Simulation summary

Compound	Symmetry	System	Functional	Remark	Atomic volume [Å³/atom]	measured
B2 ScAg	-	-	LAK	-	21.2	volume 19.86 Å³/atom (diffraction)
Hf<sub>3</sub>Ta<sub>3</sub>BC<sub>5</sub>	Cm, monoclinic	(001)-plane biaxial strain: -1.6%	GGA-PBEsol	-	11.4	-
ZrTi<sub>5</sub>	P-6m2, hexagonal	-	GGA-PBEsol	-	17.7	-
GeSi3O8	Cmmm	-	GGA-PBE	-	8.4	-
orthorhombic Cu<sub>3</sub>AsS<sub>4</sub>	-	(001)-plane biaxial strain: +1%	GGA-PBE	-	19.1	unstrained Cu3AsS4 (Pmn21): volume 18.27 Å³/atom (diffraction)
wurtzite BAs	P63mc	-	PET-OMat-S (machine-learned potential)	-	14.0	BAs (F-43m): volume 13.63 Å³/atom (diffraction)
Sc4Co7Ge6	Im-3m	+1.6% uniaxial strain along [111]	DFT-LDA	-	13.3	-
Zn<sub>2</sub>HfSnO<sub>6</sub>	R3, rhombohedral	[11-20] axis strained uniaxially by +0.5%	GGA-PBEsol	-	11.4	-
molybdenum diboride	P6<sub>3</sub>/mmc, hexagonal	[1-100] axis strained uniaxially by +1.5%	PET-MAD-S 1.6 (machine-learned potential)	-	9.2	unstrained MoB2 (P6/mmm): volume 8.14 Å³/atom (diffraction)
double perovskite Cs2AgAsCl6	Fm-3m	+1.2% uniaxial strain along [001]	GGA-PBEsol	-	27.8	-
YSc<sub>4</sub>N<sub>5</sub>	C2/m, monoclinic	-	r²SCAN	-	12.1	-
SnPb<sub>2</sub>S<sub>3</sub>	I4/mmm, tetragonal	[001] axis strained uniaxially by -1.5%	SCAN	-	25.4	-
PtPdSi<sub>2</sub>	Pm, monoclinic	-	r²SCAN	-	15.0	-
LiBr	F-43m	-	DFT-LDA	-	23.6	LiBr (Fm-3m): volume 20.81 Å³/atom (diffraction)
Lu<sub>3</sub>C<sub>2</sub>I	P-3m1, trigonal	-	PET-OMAD-S (machine-learned potential)	-	18.3	-
B<sub>3</sub>N<sub>2</sub>Sb	C2/m, monoclinic	-	rev-vdW-DF2	-	11.4	-
Ti3Co5	Im-3m	-	SevenNet-l3i5 (machine-learned potential)	-	12.3	-
NiFeCr<sub>4</sub>S<sub>8</sub>	F-43m, cubic	-	MACE-MPA-0 (machine-learned potential)	not the ground state	16.8	-
ordered Si<sub>0.5</sub>Ge<sub>0.5</sub>	I-4m2, tetragonal	-	GGA-PBE	-	17.4	-
ordered GeS<sub>0.5</sub>Se<sub>0.5</sub>	R-3m, rhombohedral	-	GGA-PBEsol	-	20.2	-
MnTiO<sub>2</sub>Br<sub>2</sub>	Pmm2, orthorhombic	-	DFT-LDA	-	17.6	-
TiPN<sub>3</sub>	Amm2, orthorhombic	-	PET-OMAD-S (machine-learned potential)	-	12.7	-
ordered GaP<sub>0.6</sub>As<sub>0.4</sub>	I-4m2, tetragonal	-	PET-MAD-S 1.6 (machine-learned potential)	-	21.2	-
LiAg	P3m1, trigonal	[11-20] axis strained uniaxially by +1%	WC	-	16.9	unstrained LiAg (Pm-3m): volume 15.90 Å³/atom (diffraction)
Hf<sub>2</sub>NbTiO<sub>8</sub>	P-42m, tetragonal	(001)-plane biaxial strain: -1.5%	SevenNet-0 (machine-learned potential)	-	10.7	-
Sc<sub>2</sub>LuAlO<sub>6</sub>	P-6m2, hexagonal	-	GGA-PBEsol	-	11.9	-
In4TeSeS2	P3m1	-3% biaxial strain in the (0001) plane	MACE-MPA-0+D3(BJ) (machine-learned potential)	-	28.6	-
β-silicon nitride	P6<sub>3</sub>/m, hexagonal	[11-20] axis strained uniaxially by +1%	PET-MAD-S 1.6 (machine-learned potential)	-	10.4	unstrained Si3N4 (P63/m): volume 10.39 Å³/atom (200 K, diffraction)
titanium dioxide	P3<sub>2</sub>21, trigonal	(0001)-plane biaxial strain: +1.6%	r²SCAN	-	19.9	unstrained TiO2 (P42/mnm): volume 10.40 Å³/atom (diffraction)
Cu<sub>4</sub>In<sub>3</sub>Sn	Pmm2, orthorhombic	-	GGA-PBE	-	18.3	-
Ce<sub>2</sub>Al<sub>2</sub>GeSi	Imm2, orthorhombic	[001] axis strained uniaxially by +1%	MACE-MPA-0 (machine-learned potential)	-	21.9	-
ZrWO<sub>5</sub>	Pm, monoclinic	(001)-plane biaxial strain: -1%	GGA-PBEsol	-	13.5	-